PbSO3 (P21/m), (010) surface, 10.8 Å film
functional: PBE
VBM depth below vacuum: 6.21 eV

Nb2MoN3 (#187), neutral Nb monovacancy, 24-atom cell
functional: PBEsol
avg. 1NN radial relaxation around the defect (+ outward, − inward): 0.070 angstrom
displacement d_max of the most displaced host atom: 0.091 angstrom

L12 Ag3In
functional: PBE
lattice constant a: 4.233 angstrom
expt.: a = 4.144 Å (diffraction)

InAlAsSb (11-20) surface (#156), 10.8 Å film
functional: PBEsol
VBM depth below vacuum: 4.99 eV

Sr2CuO3 (distrontium cuprate) (#71), (001) surface plane, 6.3 Å film
functional: r²SCAN
specific surface energy: 0.71 J/m2

TlCl (Fm-3m), (001) surface, 13.1 Å film
functional: PBE0@PBE
VBM depth below vacuum: 6.61 eV

chalcopyrite magnesium germanium arsenide (110) surface, 6.3 Å film
functional: PBEsol
electron affinity χ: 4.72 eV

ilmenite-type zinc metagermanate (#148), Ga replacing Ge, 12.5% Ga
functional: PBE+D3(BJ)
net spin magnetic moment per cell: 1 Bohr magnetons
maximum local spin moment: 0.093 Bohr magnetons

GeSb2Te4 (R3m), sheet, 1 layer
functional: LDA
remark: doubtful
electron affinity χ: 4.92 eV

WTaO4 (#113), Cl replacing O (next to 2 Ta and 1 W), 1 in 16
functional: r²SCAN
electronic DOS in a window of about ±0.4 eV centered on the Fermi energy: 0.318 states/eV per atom

perovskite BaZrS3 (Pnma), (100) surface, 10.6 Å film
functional: r²SCAN
mean NN distance: 2.605 angstrom
film thickness t from the outermost nuclear positions: 9.798 angstrom
smallest interatomic separation: 2.344 angstrom

Ni6Cd2HgPb3 (#187)
functional: PBE
calculated bandgap energy: 0.00 eV

SnSi2Ge3 (11-20) surface (#156), 4.0 Å film, hydrogen-capped
functional: HSE06
VBM depth below vacuum: 5.35 eV

Mn2CrO4 (#15), N replacing O (next to 2 Cr and 2 Mn), 1 in 16
functional: HSE06
calculated largest gap near EF: 1.831 eV
calculated E_gap (HOMO-LUMO): 1.831 eV
net spin magnetic moment per cell: 7 Bohr magnetons
maximum local spin moment: 4.472 Bohr magnetons

CdCl2-type nickel iodide (#166), 2D sheet, 1 layer
functional: LDA
remark: not the ground state
VBM depth below vacuum: 5.28 eV

rutile-type zirconia (#136), Hf replacing Zr, 1 in 8
functional: mBJ
calculated largest gap near EF: 4.586 eV
calculated E_gap (HOMO-LUMO): 4.586 eV
expt.: ZrO2 (phase not stated): band gap 5.8 eV (gate oxide)

WP2 (Cmc21), (010) surface, 5.6 Å film
functional: PBEsol
electron work function: 5.06 eV

In2Al3P4As (#160), Mg replacing In (next to 4 P), 1 in 8
functional: r²SCAN
lattice constant a: 4.000 angstrom
lattice parameter c: 49.48 angstrom
average distance from the dopant site to its 4 nearest neighbors: 2.491 angstrom
ΔV_atom/V_atom: -0.416 %

Ca4In2N (I41/amd), neutral C interstitial, 28-atom cell
functional: PBEsol
displacement d_max of the most displaced host atom: 0.787 angstrom

AlInN2 (P3m1)
functional: PET-MAD-S 1.6 (machine-learned potential)
remark: doubtful: the cell and its end members may not have kept one structure
E_mix (ref. AlN and InN, both P63mc): 119.0 meV/atom

Al4PAs3 (#38)
functional: HSE06
calculated largest gap near EF: 1.984 eV
calculated E_gap (HOMO-LUMO): 1.984 eV

L12 Zr3Al
functional: PBEsol
electronic DOS in a window of about ±0.4 eV centered on the Fermi energy: 0.835 states/eV per atom
direction-averaged Drude plasma frequency: 3.787 eV
product of resistivity and electron mean free path, averaged over directions: 14.63 10⁻¹⁶ Ω m²
enthalpy of mixing ΔH_mix with respect to pure Fm-3m zirconium and Fm-3m aluminum: -340.6 meV/atom

GaAl2As3 (11-20) surface (#156), 4.0 Å film
functional: PET-MAD-S 1.6 (machine-learned potential)
specific surface energy: 0.64 J/m2

hcp Zn (P63/mmc), (0001) surface, 4.9 Å film
functional: PBE
calculated bandgap energy: 0.00 eV
expt.: bulk Zn (P63/mmc): band gap 0 eV (a metal, no gap)